Simulation summary

Q: What does Stillinger-Weber (force field) give for Cd3HgZn2S6 [Cm, monoclinic] (ε_[100] = -1.2%, uniaxial)?
A: The mean atomic volume is 23.0 Å^3/atom.

Task: estimate the LDA result for CSi7 [P3m1, trigonal] (pressurized to 1.5 GPa).
Answer: mean atomic volume 17.1 Å^3/atom

Q: What does SevenNet-0+D3(BJ) (machine-learned potential) give for In6AlPAs6 [Cm]?
A: The mean atomic volume is 27.0 Å^3/atom.

Q: What does MACE-MPA-0+D3(BJ) (machine-learned potential) give for In3GaN4 [P3m1, trigonal]?
A: The mean atomic volume is 14.7 Å^3/atom.

Q: What does SevenNet-l3i5 (machine-learned potential) give for Sc4InN5 [C2/m, monoclinic]?
A: The mean atomic volume is 11.8 Å^3/atom.

Task: estimate the MACE-MPA-0 (machine-learned potential) result for disodium disilicate [I41/a, tetragonal].
Answer: mean atomic volume 15.1 Å^3/atom
As measured, Na2Si2O5 (I41/a) has a volume of 14.04 Å³/atom (diffraction).

Q: What does PET-OMat-S+D3(BJ) (machine-learned potential) give for CsRbSn2I6 [P4/mmm, tetragonal]?
A: The mean atomic volume is 47.4 Å^3/atom.

Task: estimate the PBE result for marcasite-type ruthenium diarsenide.
Answer: mean atomic volume 17.2 Å^3/atom
As measured, RuAs2 (Pnnm) has a volume of 16.61 Å³/atom (diffraction).

Task: estimate the PBEsol result for GeSi4C5 [I-4m2].
Answer: mean atomic volume 10.7 Å^3/atom

Q: What does PET-OMat-S (machine-learned potential) give for CoIr2 [P-3m1, trigonal] ((0001) in-plane biaxial strain of +1%)?
A: The mean atomic volume is 13.7 Å^3/atom.

Task: estimate the PBE result for Sc2Sb2SeSTe4 [Imm2, orthorhombic].
Answer: mean atomic volume 28.7 Å^3/atom

Q: What does PBE give for Ba3SrO4 [Pm-3m, cubic] (ε_[001] = +4.5%, uniaxial)?
A: The mean atomic volume is 21.1 Å^3/atom.

Task: estimate the MACE-MPA-0 (machine-learned potential) result for cubic barium difluoride [Fm-3m, cubic].
Answer: mean atomic volume 20.9 Å^3/atom
In experiments on it, the volume is 19.86 Å³/atom (diffraction).

Task: estimate the rev-vdW-DF2 result for CdAlGaS4 [I-4].
Answer: mean atomic volume 22.6 Å^3/atom

Task: estimate the PBEsol result for lead zirconate titanate 50/50 [P4mm, tetragonal] ((100) in-plane biaxial strain of -2%).
Answer: mean atomic volume 13.2 Å^3/atom

Q: What does GFN1-xTB (tight binding) give for GaAl3As4 [Amm2, orthorhombic]?
A: The mean atomic volume is 22.2 Å^3/atom.

Task: estimate the PBE+D3(BJ) result for GaScO3 [P3m1].
Answer: mean atomic volume 11.9 Å^3/atom

Task: estimate the MACE-MPA-0 (machine-learned potential) result for RuIr [P4/mmm].
Answer: mean atomic volume 14.2 Å^3/atom

Task: estimate the PBE result for Co2Pd [Cmcm, orthorhombic] (ferromagnetic configuration).
Answer: mean atomic volume 12.6 Å^3/atom

Q: What does LDA give for galena (PbS) [Fm-3m]?
A: The mean atomic volume is 24.5 Å^3/atom.
When it is measured, the volume is 25.91 Å³/atom (150 K, diffraction).

Task: estimate the SevenNet-l3i5 (machine-learned potential) result for ScInN2 [R-3m].
Answer: mean atomic volume 12.3 Å^3/atom

Q: What does PBEsol give for FeGa2Te4 [P-42m, tetragonal] (pressurized to 3 GPa)?
A: The mean atomic volume is 27.1 Å^3/atom.

Q: What does PET-MAD-S 1.6+D3(BJ) (machine-learned potential) give for BaCaTi2O6 [P4/mmm, tetragonal]?
A: The mean atomic volume is 11.9 Å^3/atom.

Q: What does r2SCAN give for GaAlAsSb [P3m1, trigonal]?
A: The mean atomic volume is 25.8 Å^3/atom.